orthorhombic Rh2 Sc2 Zn1 (space group Immm) was studied in PBEsol, where its density of states within about 0.2 eV of the Fermi level equals 0.544 states/eV per atom, its shear modulus (Hill average) equals 38.22 GPa, its Young's modulus (Hill average) equals 104.7 GPa, its Drude plasma energy (mean over directions) equals 4.345 eV, its resistivity times mean free path, ρλ (mean over directions) equals 12.85 10⁻¹⁶ Ω m² and its Poisson's ratio (Hill average) equals 0.369.
Ti2Si (space group P-62m) was studied in PBEsol, where its density of states within about 0.2 eV of the Fermi level equals 0.569 states/eV per atom.
Within LDA, MoW2N3 (space group R32) is found to have a density of states within about 0.2 eV of the Fermi level of 0.500 states/eV per atom.
Within LDA, hexagonal Pd1 Pt1 Ti1 (space group P63/mmc) is found to have a density of states within about 0.2 eV of the Fermi level of 0.742 states/eV per atom.
Within HSE12, RhPd (space group P-6m2) (on the lattice of PtPd) (remark: doubtful: the cells may be in different spin or electronic states, so their differences needn't come from the stated change) is found to have a density of states within about 0.2 eV of the Fermi level of 0.495 states/eV per atom.
cubic As1 Ba2 (space group Fm-3m) was studied in HSEsol, where its density of states within about 0.2 eV of the Fermi level equals 0.469 states/eV per atom and its mean Fermi velocity equals 5.248 10⁵ m/s.
Within PBEsol, tetragonal Ag1 Ru2 Ta1 (space group I-4m2) is found to have a density of states within about 0.2 eV of the Fermi level of 1.232 states/eV per atom, a mean Fermi velocity of 2.259 10⁵ m/s, a shear modulus (Hill average) of 98.77 GPa, a Young's modulus (Hill average) of 262.4 GPa, an elastic constant C11 of 322.4 GPa and an elastic constant C12 of 252.7 GPa.
ZrTi3N4 (space group Pmmm) was studied in HISS, where its density of states within about 0.2 eV of the Fermi level equals 0.302 states/eV per atom.
trigonal As1 In3 P2 (space group P-3m1) (-1% uniaxial strain parallel to [0001]) was studied in MS-B86bl, where its density of states within about 0.2 eV of the Fermi level equals 0.455 states/eV per atom.
Within LDA, cubic Li1 Ni1 (space group Pm-3m) is found to have a density of states within about 0.2 eV of the Fermi level of 0.728 states/eV per atom and a mean Fermi velocity of 4.271 10⁵ m/s.
Within HSE06, Pt2Mo-type MoNi2 (space group Immm) ((001)-plane biaxial strain: -1.5%) is found to have a density of states within about 0.2 eV of the Fermi level of 0.441 states/eV per atom, a mean Fermi velocity of 5.911 10⁵ m/s, an energy relative to the unstrained cell of 8.297 meV/atom and a mean in-plane stress, positive in tension of -7.806 GPa.
monoclinic S4 Se2 Sn1 Ta2 (space group C2/m) was studied in HSE06+D3(BJ), where its density of states within about 0.2 eV of the Fermi level equals 0.128 states/eV per atom.
Within PBEsol, cubic La3 O1 Sn1 (space group Pm-3m) ((001)-plane biaxial strain: +0.8%) is found to have a density of states within about 0.2 eV of the Fermi level of 0.975 states/eV per atom, an energy relative to the unstrained cell of 1.540 meV/atom and a mean in-plane stress, positive in tension of 1.215 GPa.
Within rev-vdW-DF2, BaAuIn2Ge (space group I4mm) is found to have a density of states within about 0.2 eV of the Fermi level of 0.345 states/eV per atom.
monoclinic Ni1 Pd1 Te4 (space group P2/m) (+4.5% [001]/[010] shear strain) was studied in rSCAN, where its density of states within about 0.2 eV of the Fermi level equals 0.462 states/eV per atom.
Ta5Ru3 (space group Cmmm) was studied in optB88-vdW, where its density of states within about 0.2 eV of the Fermi level equals 0.664 states/eV per atom.
Within rev-vdW-DF2, body-centered tetragonal In ((100)-plane biaxial strain: +1.5%) is found to have a density of states within about 0.2 eV of the Fermi level of 0.448 states/eV per atom, a mean Fermi velocity of 14.76 10⁵ m/s, a Drude plasma energy (mean over directions) of 9.932 eV, a resistivity times mean free path, ρλ (mean over directions) of 7.639 10⁻¹⁶ Ω m² and a mean in-plane stress, positive in tension of 0.900 GPa. Experiment gives unstrained In (I4/mmm) a plasma energy of 10.9 eV (unrestricted Drude plus two-Lorentz fit).
Within LDA, tetragonal Hf1 Ru1 Si2 V1 (space group I-4m2) is found to have a density of states within about 0.2 eV of the Fermi level of 1.004 states/eV per atom and a largest spin moment on one atom of 0.000 μB.
Within r2SCAN, rock-salt TiN (+2.4% [001]/[110] shear strain) is found to have a density of states within about 0.2 eV of the Fermi level of 0.406 states/eV per atom, a mean Fermi velocity of 7.252 10⁵ m/s, a Drude plasma energy (mean over directions) of 7.849 eV, a resistivity times mean free path, ρλ (mean over directions) of 6.000 10⁻¹⁶ Ω m², an energy relative to the unstrained cell of 3.159 meV/atom and a shear stress of 4.337 GPa. Measurements on unstrained TiN (Fm-3m) find a plasma energy of 7 eV.
Within r2SCAN+rVV10, tetragonal Cu3 Ni1 (space group I4/mmm) is found to have a density of states within about 0.2 eV of the Fermi level of 0.434 states/eV per atom, a mean Fermi velocity of 5.781 10⁵ m/s, a Drude plasma energy (mean over directions) of 6.322 eV, a Drude plasma energy (in the basal plane) of 6.157 eV, a Drude plasma energy (along c) of 6.641 eV and a resistivity times mean free path, ρλ (mean over directions) of 8.082 10⁻¹⁶ Ω m².
tetragonal Mo5 W1 (space group P4/mmm) (using the Ta5W cell parameters) was studied in r2SCAN+SOC, where its density of states within about 0.2 eV of the Fermi level equals 0.546 states/eV per atom.
hexagonal Ag3 Pt1 (space group P63/mmc) was studied in PBEsol, where its density of states within about 0.2 eV of the Fermi level equals 0.291 states/eV per atom, its shear modulus (Hill average) equals 45.46 GPa, its Young's modulus (Hill average) equals 124.1 GPa, its elastic constant C11 equals 222.2 GPa, its elastic constant C12 equals 134.3 GPa and its elastic constant C13 equals 103.1 GPa.
tetragonal Au1 Ga1 P1 Pd4 (space group P4/mmm) was studied in HSE06 (remark: doubtful), where its density of states within about 0.2 eV of the Fermi level equals 0.290 states/eV per atom.
Within r2SCAN, Mg6LaTi (space group P4/mmm) (remark: not the ground state) is found to have a density of states within about 0.2 eV of the Fermi level of 0.463 states/eV per atom and a spin polarisation near the Fermi level of 10.53 %.
Within PBEsol, Al8In (space group I4/mmm) (remark: doubtful) is found to have a density of states within about 0.2 eV of the Fermi level of 0.390 states/eV per atom.
Within PBEsol, TaMo2Pt (space group Ama2) is found to have a density of states within about 0.2 eV of the Fermi level of 1.076 states/eV per atom, a shear modulus (Hill average) of 103.6 GPa, a Young's modulus (Hill average) of 275.4 GPa, a Poisson's ratio (Hill average) of 0.330, a longitudinal speed of sound in a polycrystal of 5.226 km/s and a transverse speed of sound in a polycrystal of 2.635 km/s.
tetragonal Cu1 Pd1 Si2 (space group P4/mmm) was studied in PBEsol, where its density of states within about 0.2 eV of the Fermi level equals 0.394 states/eV per atom, its Drude plasma energy (mean over directions) equals 8.236 eV, its Drude plasma energy (in the basal plane) equals 8.214 eV, its Drude plasma energy (along c) equals 8.280 eV, its resistivity times mean free path, ρλ (mean over directions) equals 6.710 10⁻¹⁶ Ω m² and its resistivity times mean free path, ρλ (in the basal plane) equals 6.689 10⁻¹⁶ Ω m².
tetragonal Al2 Cu1 Nb1 (space group P4/mmm) was studied in HSE06, where its density of states within about 0.2 eV of the Fermi level equals 0.211 states/eV per atom and its mean Fermi velocity equals 7.257 10⁵ m/s.
tetragonal As2 Bi1 Cs1 Zn4 (space group P4/mmm) (at 2 GPa) was studied in PBEsol, where its density of states within about 0.2 eV of the Fermi level equals 0.173 states/eV per atom.
Within MS-PBEl, monoclinic Cu2 Ge1 Hg1 S1 Se1 Te2 (space group Cm) is found to have a density of states within about 0.2 eV of the Fermi level of 0.085 states/eV per atom.
Within HSE06, orthorhombic Fe1 Ga1 In1 Mn1 (space group Pmmm) is found to have a density of states within about 0.2 eV of the Fermi level of 0.278 states/eV per atom, a spin polarisation near the Fermi level of 2.64 % and a largest spin moment on one atom of 4.201 μB.
Within LDA, cubic Ga2 Ir1 Li1 (space group Fm-3m) is found to have a density of states within about 0.2 eV of the Fermi level of 0.384 states/eV per atom and a mean Fermi velocity of 8.251 10⁵ m/s.